Q: What does r²SCAN, averaged at 300 K, over all directions give for Mg2S3Zn in Cmc21?
A: The direction-averaged hole mass is 1.43 m_0.

Q: What does DFT (r2SCAN) give for CuTi15C6N10 in Im-3m (no spin)?
A: The cell volume per atom is 9.7 Å^3/atom.

Task: estimate the DFT (r2SCAN) result for LiHf3Al2 in Fd-3m.
Answer: formation enthalpy -0.21 eV atom⁻¹

Task: estimate the r²SCAN+U result for Mo3Na2Ni2O12 in C2/c.
Answer: crystallographic density Dx 3.97 g/cm^3 and energy above the lowest-energy combination of other phases 17 meV per atom

Task: estimate the hybrid DFT (HSE06) result for Sr4Cd2As2Se3 in P-3m1.
Answer: calculated Eg (direct) 1.63 eV

Task: estimate the hybrid DFT (HSE06) result for MgNb2O6 in C2/c.
Answer: calculated Eg (direct) 4.23 eV, crystallographic density Dx 4.44 g/cm^3 and energy above the lowest-energy combination of other phases 45 meV per atom
In the lab, MgNb2O6 (Pbcn) shows an optical gap of 4.2 eV (single crystal, 15 K, optical absorption edge). In the lab, MgNb2O6 (columbite, Pbcn) shows a density of 5.04 g/cm³.

Q: What does hybrid DFT (HSE06) give for GeSi15 in P1?
A: The calculated band gap with SOC is 1.10 eV, the crystallographic density Dx is 2.53 g/cm^3 and the energy above the lowest-energy combination of other phases is 4 meV per atom.

Task: estimate the hybrid DFT (HSE06) result for CaF6Sn in P21/c.
Answer: calculated Eg (direct) 7.90 eV

Task: estimate the hybrid DFT (HSE06) result for TiGe2O6 in C2/c.
Answer: total magnetic moment per atom 0.00 μ_B/atom

Task: estimate the r²SCAN+rVV10 result for Ag2Te in P212121.
Answer: cell volume per atom 22.8 Å^3/atom
In the lab, Ag2Te (P21/c) shows a volume of 22.61 Å³/atom (diffraction).

Q: What does DFT (r2SCAN) give for F4GaNa in Pnma (without spin polarization)?
A: The formation enthalpy is -2.97 eV atom⁻¹.

Q: What does r²SCAN+rVV10 give for CsAs2S3 in Pmmn?
A: The cell volume per atom is 30.9 Å^3/atom.

Q: What does DFT (r2SCAN) give for BeGeO3 (10-14) in R-3c?
A: The surface energy γ is 1.16 J/m^2.

Task: estimate the DFT (PBEsol) result for LiRhAl2 in Cmme.
Answer: formation enthalpy -0.64 eV atom⁻¹

Task: estimate the optB86b-vdW result for MoNb2SiTe6 in Pnma.
Answer: cell volume per atom 25.5 Å^3/atom

Task: estimate the DFT (r2SCAN) result for In2Ti4N5 in P-3m1.
Answer: total magnetic moment per atom 0.00 μ_B/atom

Task: estimate the the study of a defect (r²SCAN, against HSE06's band edges, with one trapped carrier's self-interaction removed) result for an interstitial Cl atom in Al10O19Si2 in Pm.
Answer: formation energy of the defect with the Fermi level at mid-gap, under growth conditions that favour it 0.10 eV and Cl_i formation energy (EF at midgap, elemental Cl reference) -1.10 eV

Q: What does r²SCAN+U give for Ti18Ta2O41 in C2?
A: The total magnetic moment per atom is 0.00 μ_B/atom.

Q: What does the study of a defect in HSE06 (with r²SCAN+rVV10's lattice and size correction) give for an interstitial H atom in AlCu4Ga3Te8 in P-4?
A: The EC − ED (HSE06) is 1.04 eV, the defect acceptor charge transition level (CTL) relative to EV from the HSE06 hybrid functional is 0.54 eV, the deepest defect level from the nearest band edge (HSE06) is 0.54 eV and the H⁺ interstitial formation energy at the valence band edge with respect to gas-phase H2 (HSE06 hybrid functional) is 1.57 eV.

Q: What does BEEF-vdW, on RPBE's structures give for CoTe3 (10-11) in R-3 (slab: large)?
A: The adsorption energy ΔE_H calculated with the BEEF-vdW functional is 0.31 eV, the adsorption energy ΔE_S calculated with the BEEF-vdW functional is -0.03 eV and the BEEF-vdW adsorption energy difference (H minus S) is 0.34 eV.

Task: estimate the r²SCAN+U+rVV10 result for Ag3Co3MnO8 in P2/m (remark: the magnetic order is undecided).
Answer: total magnetic moment per atom 0.20 μ_B/atom

Q: What does hybrid DFT (HSE06) give for La5Nd3O12 in I212121 (remark: 4f levels left out)?
A: The calculated energy gap is 4.81 eV.

Task: estimate the DFT (r2SCAN) result for LiNZn (211) in F-43m.
Answer: surface energy γ 1.41 J/m^2

Task: estimate the r²SCAN+rVV10 result for Al4Ca15Sb6Te12 in C2/m.
Answer: cell volume per atom 31.0 Å^3/atom

Q: What does r²SCAN+rVV10 give for Be2CuGaHg2Te6 in P2221?
A: The total magnetic moment per atom is 0.00 μ_B/atom.

Q: What does DFT (r2SCAN) give for Co2GeMn2Ni2Sn in R-3m?
A: The crystallographic density Dx is 8.75 g/cm^3, the energy above the lowest-energy combination of other phases is 20 meV per atom, the crystal binding energy relative to isolated atoms is 4.29 eV atom⁻¹ and the Fermi-level density of states is 0.59 per eV per atom.

Q: What does DFT (r2SCAN) give for Al9Mg2Nb4NiSc2Zr2 in R-3m?
A: The mean energy for a set of vacant lattice sites is 1.99 eV.

Q: What does DFT (PBEsol) give for CaLiLuMgS4 in P2/m?
A: The formation enthalpy is -1.85 eV atom⁻¹.

Q: What does band alignment in G0W0 (on r²SCAN's bands) give for BiMgO6Sb (03-32) in P321 (remark: a learned potential puts a cut that couldn't be used 0.15 J/m² lower)?
A: The G0W0 ionization potential of the most stable surface is 8.55 eV and the G0W0 electron affinity is 6.41 eV.

Task: estimate the r²SCANh result for BaMnO2 in P3121.
Answer: calculated energy gap 2.34 eV

Q: What does DFT (r2SCAN) give for BaIrNi in Imma?
A: The total magnetic moment per atom is 0.10 μ_B/atom.

Task: estimate the DFT (r2SCAN) result for orthorhombic AlO3Pr.
Answer: crystallographic density Dx 6.67 g/cm^3 and energy above the lowest-energy combination of other phases -98 meV per atom